DFT results

- trigonal W3MoSe4Te4 [P3m1], -3% (0001) biaxial strain: rev-vdW-DF2 calculated energy gap 0.5 eV
- monoclinic IrPt3Si4 [Pm]: PBE+SOC calculated energy gap 0.0 eV
- monoclinic BaSn3O4 [Cm]: HSE03 calculated energy gap 1.1 eV
- rutile tin dioxide, -1.2% (110) biaxial strain: HSEsol calculated energy gap 2.9 eV; vs expt.: SnO2 (P42/mnm): band gap 3.5 eV (n-type electrode)
- sinoite (disilicon dinitride oxide): GW (G₀W₀@PBE) calculated energy gap 7.1 eV
- 3R-MoSSe [R3m]: GW (G₀W₀@PBE) calculated energy gap 1.0 eV; vs expt.: MoSSe (P3m1): band gap 1.96 eV (film, 1 layer, 13 K, scanning tunnelling spectroscopy)
- monoclinic Li4GeSiS6 [Cm]: DFT (PBE) calculated energy gap 2.3 eV
- CoIr2Si6 [Immm]: DFT (PBE) calculated energy gap 0.0 eV
- tetragonal BaSn2PAs [P4mm], fixed BaZn2PAs cell: HSE06 hybrid DFT calculated energy gap 0.0 eV
- rhombohedral Pt4Au3 [R3m], [0001] axis strained by +3%, remaining dimensions unchanged: DFT (PBE) calculated energy gap 0.0 eV
- B3 aluminum phosphide, +3% (111) biaxial strain: DFT (PBE) calculated energy gap 1.4 eV; vs expt.: unstrained AlP (F-43m): band gap 2.5 eV (0 K)
- trigonal ZrTiTaN3 [P3m1]: DFT (PBE) calculated energy gap 0.0 eV